| Formula | Space group | measured | Theory | Result |
|---|---|---|---|---|
| orthorhombic neodymium gallate | - | a = 3.841 Å (perovskite, pseudocubic lattice parameter, on the paper's own axes) | optB88-vdW | lattice constant a 5.590 Å; lattice constant b 7.777 Å; lattice constant c 5.461 Å |
| CsYTe$_3$O$_8$ | R$\bar{3}$ | a = 7.377, c = 28.933 Å (298 K, diffraction) | PBE+D3 | lattice constant a 7.361 Å; lattice constant c 29.013 Å |
| HfRh | Pm$\bar{3}$m | a = 3.227 Å (experimental value quoted from Pearson's Handbook) | HSE06 | lattice constant a 3.244 Å |
| K$_3$B$_6$O$_{10}$Br | R3m | a = 10.125, c = 8.869 Å (296 K, diffraction) | RPBE | lattice constant a 10.314 Å; lattice constant c 9.284 Å |